With r²SCAN, we obtain for Sc4Sb2AsP (P-3m1) a lattice parameter along the a axis of 3.959 angstrom, a lattice parameter c of 13.27 angstrom, a mass density of 4.879 g/cm^3 and a nearest-neighbor distance averaged over all atoms of 2.774 angstrom.
Calculations on HfTi<sub>2</sub>C<sub>2</sub> (P3m1) with r²SCAN yield a lattice parameter along the a axis of 3.147 angstrom, a lattice parameter c of 15.54 angstrom, a mass density of 7.428 g/cm^3, a nearest-neighbor distance averaged over all atoms of 2.141 angstrom, a smallest first-neighbour distance of hafnium of 2.180 angstrom and a longest center-to-vertex distance in the Hf coordination polyhedron of 2.314 angstrom.
Calculations on chloranil (C<sub>6</sub>Cl<sub>4</sub>O<sub>2</sub>) (at 3 GPa) with r²SCAN+D3(BJ) yield a lattice parameter along the a axis of 8.173 angstrom, a length of lattice vector b of 5.207 angstrom, a lattice parameter c of 8.444 angstrom, a mass density of 2.365 g/cm^3, a nearest-neighbor distance averaged over all atoms of 1.415 angstrom and a smallest first-neighbour distance of carbon of 1.212 angstrom. In experiments on C6Cl4O2 (P21/c), a = 8.575, b = 5.69, c = 8.7 Å (single crystal, 100 K, single-crystal X-ray diffraction, on the paper's own axes).
Calculations on Ta<sub>2</sub>Mn (I4/mmm) with r²SCAN yield a lattice parameter along the a axis of 3.090 angstrom, a lattice parameter c of 9.739 angstrom, a mass density of 14.89 g/cm^3 and a nearest-neighbor distance averaged over all atoms of 2.654 angstrom.
Calculations on PtNiSi2 (Pm) (-0.8% biaxial strain in the (001) plane) with r²SCAN yield a lattice parameter along the a axis of 5.315 angstrom, a length of lattice vector b of 3.434 angstrom, a lattice parameter c of 11.75 angstrom, a mass density of 9.598 g/cm^3, a nearest-neighbor distance averaged over all atoms of 2.329 angstrom and a smallest first-neighbour distance of nickel of 2.255 angstrom.
With r²SCAN+D3(BJ), we obtain for C<sub>2</sub>H<sub>6</sub>Hg (P2<sub>1</sub>/c) (at 2 GPa) a lattice parameter along the a axis of 3.664 angstrom, a length of lattice vector b of 7.707 angstrom, a lattice parameter c of 6.690 angstrom, a mass density of 4.635 g/cm^3, a nearest-neighbor distance averaged over all atoms of 1.200 angstrom and a smallest first-neighbour distance of mercury of 2.098 angstrom.
With HSE06, we obtain for cubic KTaO<sub>3</sub> a lattice parameter along the a axis of 3.988 angstrom, a mass density of 7.018 g/cm^3, a nearest-neighbor distance averaged over all atoms of 2.159 angstrom, a smallest first-neighbour distance of tantalum of 1.994 angstrom and a longest center-to-vertex distance in the Ta coordination polyhedron of 1.994 angstrom. Measurements on it find a = 3.98 Å (cubic) and a density of 7.012 g/cm³ (cubic perovskite).
Calculations on Cu<sub>2</sub>SnTe<sub>3</sub> (Imm2) with r²SCAN yield a lattice parameter along the a axis of 4.362 angstrom, a length of lattice vector b of 12.99 angstrom, a lattice parameter c of 6.081 angstrom, a mass density of 6.061 g/cm^3, a nearest-neighbor distance averaged over all atoms of 2.610 angstrom and a smallest first-neighbour distance of copper of 2.571 angstrom. Measurements on it find a = 4.274, b = 12.833 Å (powder XRD, on the paper's own axes). Measurements on Cu2SnTe3 (phase not stated) find a density of 6.23 g/cm³ (directly measured, not X-ray).